Calculations on InNbC2 (P63mc) with PBEsol yield an electron band mass of 0.49 m₀.
Calculations on CaSnO2 (P4mm) with rVV10 yield a hole effective mass (harmonic mean over directions) of 1.206 m₀.
Calculations on Ta5TiC6 (C2/m) ((001) in-plane biaxial strain of +3%) with r²SCAN yield a largest Ti–ligand distance in the first coordination shell of 2.250 Å and an out-of-plane strain normal to (001) of -1.862 %.
Calculations on Sn2Si6C7Ge (P3m1) (-3% biaxial strain in the (0001) plane) with PET-MAD-S 1.6 (machine-learned potential) yield an atomic volume of 12.5 Å³/atom.
With EAM (force field), we obtain for Pt2CuAl6 (I4/mmm) ((001) in-plane biaxial strain of +0.75%) an atomic volume of 17.0 Å³/atom.
Calculations on In3Al2P5 (I-4m2) (-2% biaxial strain in the (001) plane) with r²SCAN+D4 yield a hole effective mass (harmonic mean over directions) of 0.276 m₀.
Calculations on PtNiGeSi (Pm) (pressure: 5 GPa) with PBEsol yield a lattice parameter a of 5.404 Å, a unit-cell parameter b of 3.461 Å, a cell length c of 5.808 Å, a ρ of 10.84 g/cm3, an average nearest-neighbor distance of 2.337 Å and a shortest Pt–X distance (X in the first shell) of 2.362 Å.
With PBEsol, we obtain for ordered MgS0.6Se0.2Te0.2 (Imm2) (remark: doubtful) a hole effective mass (harmonic mean over directions) of 0.634 m₀.
Calculations on PbSi4C5 (R3m) (ε_[0001] = -1%, uniaxial) with PBE yield a lattice parameter a of 3.223 Å, a cell length c of 39.57 Å, a ρ of 5.311 g/cm3, an average nearest-neighbor distance of 1.903 Å, a shortest Si–X distance (X in the first shell) of 1.825 Å and a largest Si–ligand distance in the first coordination shell of 1.957 Å.
With PBE, we obtain for W2CoNi (Pmmm) ((001) in-plane biaxial strain of +2.25%) a density of states within about 0.2 eV of the Fermi energy of 0.767 states/eV per atom, an average Fermi velocity of 3.597 10⁵ m/s, an E(ε) − E(0) of 21.65 meV atom⁻¹ and an average in-plane stress (tensile positive) of 11.55 GPa.
With HSE06@PBE, we obtain for 2H-aluminum phosphide (ε_[1-100] = +2%, uniaxial) a computed bandgap energy of 2.50 eV. Experimentally, unstrained AlP (F-43m) has a band gap of 2.42 eV (298 K).
Calculations on AgCuSn (I4mm) (at 16 GPa) with r²SCAN yield a lattice parameter a of 3.373 Å, a cell length c of 8.250 Å, a ρ of 10.27 g/cm3, an average nearest-neighbor distance of 2.679 Å, a shortest Sn–X distance (X in the first shell) of 2.661 Å and a largest Sn–ligand distance in the first coordination shell of 2.799 Å.
With PBEsol, we obtain for Ba3ZrTi2O9 (P4mm) ([100] axis strained by +2.4%, remaining dimensions unchanged) an E(ε) − E(0) of 6.298 meV atom⁻¹ and a tension-positive uniaxial stress of 6.535 GPa.
Calculations on WAl5 (P6322) (+1.6% uniaxial strain along [0001]) with r²SCAN yield a computed bandgap energy of 0.00 eV.
Calculations on TaWCo3Cu (R3m) ((0001) in-plane biaxial strain of +1%) with PBE yield a density of states within about 0.2 eV of the Fermi energy of 1.280 states/eV per atom, an E(ε) − E(0) of 3.671 meV atom⁻¹ and an average in-plane stress (tensile positive) of 4.675 GPa.
With PBEsol, we obtain for Zr2CN (P4/mmm) (+1.5% uniaxial strain along [100]) a cell length c of 4.598 Å, a ρ of 7.003 g/cm3, an average nearest-neighbor distance of 2.299 Å, a shortest Zr–X distance (X in the first shell) of 2.299 Å, a largest Zr–ligand distance in the first coordination shell of 2.319 Å and a mean lateral strain ε_lat of -0.332 %.
Calculations on ordered W0.75Mo0.25Si2 (C2/m) (ε_[010] = -1.5%, uniaxial) with PBEsol yield a lattice parameter a of 12.43 Å, a unit-cell parameter b of 3.152 Å, a cell length c of 8.469 Å, a ρ of 9.117 g/cm3, an average nearest-neighbor distance of 2.593 Å and a shortest Si–X distance (X in the first shell) of 2.588 Å.
With MACE-MPA-0 (machine-learned potential), we obtain for Tl3I2Br (P-6m2) an atomic volume of 43.4 Å³/atom.
Calculations on ordered In0.625Al0.375N (P3m1) with PBE yield a hole effective mass (harmonic mean over directions) of 0.272 m₀.
With PET-OMat-S (machine-learned potential), we obtain for IrMnO4 (Cmmm) (remark: not the ground state) a minimum optical phonon frequency ω_min at the Γ point (imaginary modes negative) of 125.2 cm⁻¹.
Calculations on WP2 (Cmc21) (-1% biaxial strain in the (100) plane) with PBE yield a density of states within about 0.2 eV of the Fermi energy of 0.192 states/eV per atom, an E(ε) − E(0) of 3.982 meV atom⁻¹ and an average in-plane stress (tensile positive) of -4.324 GPa.
With PBE, we obtain for orthorhombic platinum silicide ((001) plane strained biaxially by -3.6%, remaining dimensions unchanged) a computed bandgap energy of 0.00 eV. When unstrained PtSi (B31, Pnma) is measured, the band gap is 0 eV (a metal, no gap).
With PBE, we obtain for an atomically thin sheet of tantalum diselenide (TaSe2) (uniaxial Δa/a_0 = +0.75%, with a the shortest lattice vector) a density of states within about 0.2 eV of the Fermi energy of 0.810 states/eV per atom, an E(ε) − E(0) of 0.512 meV atom⁻¹ and a uniaxial stress (tension positive) of 0.633 N/m.
Calculations on W2FeB2 (P4/mbm) with PBE yield a net spin moment of 0.34 μB/atom.
Calculations on silicon carbide (SiC) (P-6m2) with PET-MAD-S 1.6 (machine-learned potential) (remark: doubtful: it includes the strain energy of another functional's geometry) yield an E_f of 1.08 eV/atom. In experiments on SiC (phase not stated), the formation enthalpy is -65.3 kJ/mol (298 K).
Calculations on Co2NiIn (I4/mmm) with PBEsol yield a lattice parameter a of 3.668 Å, a cell length c of 7.452 Å, a ρ of 9.654 g/cm3 and an average nearest-neighbor distance of 2.593 Å.
Calculations on a sheet of GeTe with r²SCAN+rVV10 (remark: doubtful) yield an electron band mass of 0.09 m₀.
With PBE, we obtain for TiVCo2 (Pmm2) ((001) in-plane biaxial strain of +1.2%) a lattice parameter a of 2.736 Å, a unit-cell parameter b of 4.202 Å, a cell length c of 4.374 Å, a ρ of 7.156 g/cm3, an average nearest-neighbor distance of 2.494 Å and a shortest Ti–X distance (X in the first shell) of 2.491 Å.
With PBEsol, we obtain for ordered ScGa0.5Al0.5O3 (Cm) (ε_[010] = -3%, uniaxial) an atomic volume of 10.7 Å³/atom.
With PBE, we obtain for gallium antimonide (GaSb) (ε_[001] = -0.8%, uniaxial) (remark: without LO-TO splitting) a highest-frequency Γ mode without LO–TO splitting of 216 cm⁻¹. Measurements on unstrained GaSb (zinc blende, F-43m) find a highest zone-centre phonon of 225.6 cm⁻¹ (Raman scattering).
With PBE, we obtain for PbCdSe2 (P3m1) (pressure: 2 GPa) (remark: doubtful) a hole effective mass (harmonic mean over directions) of 0.612 m₀.
With PBEsol, we obtain for ordered Si0.5Ge0.5 (Pmma) ((010) in-plane biaxial strain of +3%) a lattice parameter a of 4.044 Å, a unit-cell parameter b of 3.883 Å, a cell length c of 5.720 Å, a ρ of 3.724 g/cm3, an average nearest-neighbor distance of 2.427 Å and a shortest Si–X distance (X in the first shell) of 2.425 Å.